{"compound": "NiAs-type TiAs", "system": "external pressure of 8 GPa", "method": "DFT-HSE06", "mean atomic volume [A^3/atom]": 16}
{"compound": "WAs2", "space_group": "C2/m", "system": "under biaxial strain of -1% in the (001) plane", "method": "DFT-r2SCAN", "min. optical phonon freq. at Γ (imag. as negative) [1/cm]": 123.7}
{"compound": "L12 Pt3Al", "system": "under biaxial strain of -3.6% in the (001) plane", "method": "DFT (LDA)", "density of states within about 0.2 eV of the Fermi energy [states/eV per atom]": 0.630, "avg. Fermi velocity vF [10⁵ m/s]": 3.999, "strain-induced change in total energy [meV per atom]": 50.54, "average in-plane stress (tensile positive) [GPa]": -16.67}
{"compound": "SnSbAs2", "space_group": "Cm", "method": "PET-OMAD-S (machine-learned potential)", "mean atomic volume [A^3/atom]": 24}
{"compound": "Cr2RhAu5", "space_group": "I4/mmm", "method": "DFT-PBEsol", "E_form [eV atom⁻¹]": 0.1}
{"compound": "CdHgZn4S2Te4", "space_group": "C222", "method": "PET-MAD-S 1.6 (machine-learned potential)", "bulk modulus K [GPa]": 51}
{"compound": "LaRuNiP2", "space_group": "I-4m2", "method": "DFT-PBEsol", "calculated energy band gap [eV]": 0.0}
{"compound": "C15 LaCo2", "space_group": "Fd-3m", "method": "DFT-HSE06", "min. optical phonon freq. at Γ (imag. as negative) [1/cm]": 89.42}
{"compound": "Ni2HfGe2", "space_group": "I4/mmm", "method": "DFT-PBEsol", "ρ(300 K) [μΩ cm]": 19}
{"compound": "L10 AuCu", "space_group": "P4/mmm", "system": "-2% uniaxial strain along [100]", "method": "DFT-r2SCAN", "remark": "doubtful", "strain-induced change in total energy [meV per atom]": 2.576}
{"compound": "Ge3Sn4", "space_group": "R3m", "method": "DFT-r2SCAN", "remark": "doubtful; metallic, and in good metals electrons carry most of the heat; the lattice part leaves out scattering by electrons, so may be too high", "lattice thermal conductivity perpendicular to the c axis at 300 K [W/m-K]": 13.01, "mean κ_lat of the monoisotopic crystal at T = 300 K [W/m-K]": 12.01}
{"compound": "YSeI", "space_group": "Pmmn", "system": "-3% biaxial strain in the (001) plane, other dimensions held", "method": "sX-LDA", "calculated smallest direct gap [eV]": 2.340, "strain-induced change in total energy [meV per atom]": 20.98, "average in-plane stress (tensile positive) [GPa]": -3.512}
{"compound": "TaW2Mo", "space_group": "Immm", "system": "external pressure of 4 GPa", "method": "HISS", "mean atomic volume [A^3/atom]": 16}
{"compound": "PdGa", "space_group": "Pnma", "method": "DFT-r2SCAN", "remark": "doubtful: it relaxed to a cell whose proportions differ from the given one's by over 8%", "mean atomic volume [A^3/atom]": 16, "experiment": "PdGa (P213): volume = 14.68 Å³/atom (295 K, diffraction)"}
{"compound": "Ga7P2N2Sb3", "space_group": "R3m", "method": "DFT-r2SCAN", "min. optical phonon freq. at Γ (imag. as negative) [1/cm]": 28.37}
{"compound": "3R-CuGaO2", "system": "+1.6% [0001] uniaxial strain", "method": "DFT (LDA)", "remark": "without LO-TO splitting", "ω_max(Γ) [1/cm]": 707, "experiment": "unstrained CuGaO2 (rhombohedral delafossite, R-3m): highest zone-centre phonon = 729 cm⁻¹ (Raman spectroscopy)"}
{"compound": "CoAl7", "space_group": "P2/m", "system": "in the AgAl7 lattice", "method": "WC", "calculated energy band gap [eV]": 0.0}
{"compound": "Mg4Zn4S7Se", "space_group": "P3m1", "method": "DFT-PBEsol", "E_form [eV atom⁻¹]": -1.1}
{"compound": "RuCuAl2", "space_group": "Cmmm", "method": "DFT-PBEsol", "E_form [eV atom⁻¹]": -0.5}
{"compound": "AgGaSO5", "space_group": "C2/c", "system": "on the lattice of AgInSO5", "method": "DFT-r2SCAN", "mean nearest-neighbor separation [Å]": 1.698, "average nearest-neighbor distance at the 2-coordinate Ga site [Å]": 1.903}
{"compound": "Mn2IrIn", "space_group": "F-43m", "method": "mBEEF", "remark": "not the ground state", "mean atomic volume [A^3/atom]": 16}
{"compound": "Mg3Hf4Zr2", "space_group": "P-1", "system": "external pressure of 4 GPa", "method": "DFT-r2SCAN", "remark": "without LO-TO splitting", "ω_max(Γ) [1/cm]": 270}
{"compound": "BaAg2", "space_group": "P6/mmm", "method": "RPA@r2SCAN", "E_form [eV atom⁻¹]": -0.3}
{"compound": "La2Al2SeS3", "space_group": "Cm", "method": "PET-OMat-S+D3(BJ) (machine-learned potential)", "E_form [eV atom⁻¹]": -1.5}
{"compound": "RuSi2", "space_group": "I4/mcm", "method": "PET-OMat-S (machine-learned potential)", "remark": "without LO-TO splitting", "ω_max(Γ) [1/cm]": 414}
{"compound": "InAl2SbAs2", "space_group": "P3m1", "method": "DFT-r2SCAN", "calculated energy band gap [eV]": 0.7}
{"compound": "Ti2GaN", "space_group": "R-3m", "system": "external pressure of 10 GPa", "method": "TM", "mean atomic volume [A^3/atom]": 12}
{"compound": "LuAlO3", "space_group": "R32", "method": "DFT-r2SCAN", "E_form [eV atom⁻¹]": -3.4}
{"compound": "Cs2LiAg3F6", "space_group": "C2", "method": "r2SCAN+D4", "calculated energy band gap [eV]": 1.9}
{"compound": "SrPt3Ga4", "space_group": "P4/mmm", "method": "DFT-HSE06", "bulk modulus K [GPa]": 99}
{"compound": "CuAgB2Se4", "space_group": "P-1", "method": "optB88-vdW", "calculated energy band gap [eV]": 0.0}
{"compound": "TaBiO5", "space_group": "C2/c", "system": "in the VBiO5 lattice", "method": "DFT-HSE06", "calculated energy band gap [eV]": 2.6}